According to LDA, Nb2Si3C5 (space group P3m1) has a theoretical band gap of 0.00 eV.
At the LDA level, D022 ZrAl3 shows a theoretical band gap of 0.00 eV. Measurements on ZrAl3 (tetragonal, I4/mmm) find a band gap of 0 eV (a metal, no gap).
According to HSE06, Cs3RbAu2P2 (space group Pm) ((001)-plane biaxial strain: -1.5%) has a theoretical band gap of 1.28 eV.
At the r2SCAN level, PtPd2Al (space group P4/mmm) (in the unit cell of PtPd2In) shows a theoretical band gap of 0.00 eV.
At the r2SCAN+D3(BJ) level, Sr2Sc2O5 (space group C2/m) shows a theoretical band gap of 4.13 eV.
At the HSE06 level, TlSbF6 (space group R-3m) (+4.5% shear deformation between [1-100] and [11-20]) shows a theoretical band gap of 5.52 eV.
At the optB88-vdW level, La4SnSe3 (space group I4/mmm) (-0.8% uniaxial strain along [100]) shows a theoretical band gap of 0.00 eV.
At the WC+SOC level, LiTiRhGe (space group F-43m) shows a theoretical band gap of 1.06 eV.
At the HSE06 level, Ge2Sn4SiC (space group Amm2) (-1.6% [100] uniaxial strain) shows a theoretical band gap of 0.00 eV.
At the AM05 level, SnGeSi3 (space group R3m) shows a theoretical band gap of 0.00 eV.
According to DD-PBE0, ZnAl2O4 spinel (space group Fd-3m) (-2.25% uniaxial strain along [111]) has a theoretical band gap of 7.32 eV.
At the mBEEF level, CMo2 (space group P-3m1) ((10-10)-plane biaxial strain: +1.5%) shows a theoretical band gap of 0.00 eV. As measured, unstrained CMo2 (hexagonal, L'3 type, P63/mmc) has a band gap of 0 eV (a metal, no gap).
According to HSE06, NbRh5 (space group Cmmm) ((001)-plane biaxial strain: -1.2%) has a theoretical band gap of 0.00 eV.
At the PBEsol0 level, CsRbCd2As2 (space group P4mm) shows a theoretical band gap of 1.32 eV.
At the LDA level, frankdicksonite (BaF2) ((110)-plane biaxial strain: +0.8%) shows a theoretical band gap of 6.42 eV. In experiments on unstrained BaF2 (Fm-3m), the band gap is 10.6 eV (probably a direct gap, at 298 K, by two-photon absorption).
According to HSE03, MgSe2 (space group C2/m) has a theoretical band gap of 0.59 eV.
According to B1WC, Cu2HgGeS2Se2 (space group Fmm2) has a theoretical band gap of 0.82 eV.
According to PBE0, anti-Ruddlesden–Popper Ca4Bi2O has a theoretical band gap of 2.14 eV.
At the PBEsol level, Si2ZrTiO8 (space group Imm2) shows a theoretical band gap of 1.82 eV.
According to HSE06, In2AlP2As (space group I-4m2) (+1.6% biaxial strain in the (001) plane, other dimensions held) has a theoretical band gap of 1.54 eV.
At the HSE06 level, RbRhSe2 (space group R-3m) shows a theoretical band gap of 1.81 eV.
According to HSE06, In2GaAlP2As2 (space group Cm) has a theoretical band gap of 1.38 eV.
At the HSE06 level, RbSrSbCl6 (space group P312) shows a theoretical band gap of 4.47 eV.
According to HISS, TiPd2In (space group P4/mmm) has a theoretical band gap of 0.00 eV.